DFT results

* GeBiSbSe4 (I-4m2): MACE-MPA-0 (machine-learned potential) volume 27.2 Å³ per atom
* SiO2 (P6222), +2% uniaxial strain along [0001]: rigid-ion Morse (force field) volume 13.9 Å³ per atom [expt.: unstrained SiO2 (P6222): volume 13.23 Å³/atom (diffraction)]